Be2SiO4 (space group P21/c, No. 14); DFT-r2SCAN; volume 8.9 Å³ per atom; vs experiment: Be2SiO4 (R-3): volume = 8.75 Å³/atom (298 K, diffraction)
NaLaBe4N4 (space group I422, No. 97); DFT-r2SCAN; volume 11.1 Å³ per atom
Th3Ir (space group Pm-3m); DFT-PBE; volume 26.9 Å³ per atom
Hf2SnC MAX phase (space group P63/mmc, No. 194); DFT-r2SCAN; volume 17.3 Å³ per atom
CaLu2Se4 (space group R-3m, No. 166); HSE06+D3; volume 25.4 Å³ per atom
YAlO3 (space group Pnma); DFT-r2SCAN; volume 10.2 Å³ per atom; vs experiment: YAlO3 (P63/mmc): volume = 12.34 Å³/atom (diffraction)
AgPbOBr (space group P4/nmm, No. 129); HSE06+D3; volume 25.3 Å³ per atom
RbNaMg2H6 (space group Fm-3m, No. 225); DFT-r2SCAN; volume 12.5 Å³ per atom